| compound | symmetry | system | theory | remark | calculated bandgap [eV] | experimental value |
|---|---|---|---|---|---|---|
| gamma-InSe | - | - | LDA | - | 0.17 | band gap 1.25 eV (γ, single crystal, 298 K, PL peak energy, exfoliated multilayer flake about 20 nm thick, photoluminescence) |
| L12 Pt3Sn | - | - | HISS | - | 0.00 | - |
| Li2AgBiBr6 | No. 146 | - | LDA | - | 2.36 | - |
| Al2HfN2 | No. 12 | - | rVV10 | - | 0.00 | - |
| Ba3PtO4 | No. 139 | +1% biaxial strain in (001), no Poisson relaxation | HSE06 | - | 3.03 | - |
| AlGa2AsO7 | No. 8 | - | HSE06 | - | 5.08 | - |
| wurtzite ZnTe | - | - | GW (G0W0 from r2SCAN) | - | 2.51 | ZnTe (P63mc): band gap 2.3 eV (nanostructure, micro-photoluminescence of single nanowires at room temperature) |
| ZrS3 | P21/m | -3.6% biaxial strain in the (001) plane | B1WC | - | 1.46 | unstrained ZrS3 (monoclinic, P21/m): optical gap 2.17 eV (single crystal, optical transmission) |
| Cs2RhClBr5 | No. 107 | - | r2SCAN | - | 0.00 | - |
| ordered Mg0.5Zn0.5S | No. 115 | - | mBJ | - | 4.23 | - |
| cubic MgO2 | - | uniaxially strained by -3% along [001] | DD-r2SCANH | - | 8.94 | MgO2 (Pa-3): optical gap 4.41 eV (nanostructure, UV-Vis absorption) |
| Sc2PdCuAl4 | No. 38 | - | r2SCAN | - | 0.00 | - |
| TaNbMoNi | No. 216 | - | sX-LDA | - | 0.00 | - |
| NaFePb2O6 | No. 146 | - | r2SCAN | doubtful: the gap is so narrow that the bands may be crossed or inverted | 0.11 | - |
| LiSn2I5 | C2 | - | r2SCAN | - | 1.41 | - |
| Sc5FeTe6 | P-31m | - | rev-vdW-DF2 | - | 0.00 | - |
| SrTiPt2Ga | No. 119 | -1% (001) biaxial strain | HISS | - | 0.00 | - |
| Pb4CdHgS4Se2 | No. 1 | - | WC | - | 0.46 | - |
| WSTe | R3m | -1% biaxial strain in the (0001) plane | rVV10 | - | 0.27 | - |
| Al4As3Bi | No. 38 | using the Ga4As3Bi cell parameters | HSE06 | - | 0.85 | - |
| CaAu5Zn | No. 119 | - | HSE06 | - | 0.00 | - |
| Hf2V3Co | No. 166 | - | HSEsol+SOC | - | 0.00 | - |
| RbVBr3 | No. 194 | - | PBEsol+SOC | not the ground state | 0.37 | - |
| BaSrIn2O6 | No. 225 | - | PBEsol | - | 0.00 | - |
| Ag4SiGeS6 | No. 8 | - | HSE06 | - | 1.11 | - |
| ZrRhPtPd | Pmmm | - | HSEsol+SOC | - | 0.00 | - |
| TiO2-II | Pbcn | -1.5% biaxial strain in the (001) plane | TPSS | - | 2.85 | TiO2 (Pbcn): band gap 3.18 eV (powder, nanostructure, valence-loss EELS and UV-VIS diffuse reflectance) |
| LiAgAl2S4 | I-4 | on the lattice of LiAgAl2Se4 | LDA | - | 2.10 | - |
| Li2GeSSe2 | No. 36 | - | HSE06 | - | 2.81 | - |
| rock-salt InN | Fm-3m | -3% uniaxial strain along [110] | HSE06 | - | 1.02 | unstrained InN (phase not stated): band gap 0.7 eV (typical value) |
| ordered Ge0.75Si0.25 | No. 160 | - | LDA | - | 0.31 | - |
| Co6SiGe2 | No. 189 | - | HSE12 | - | 0.00 | - |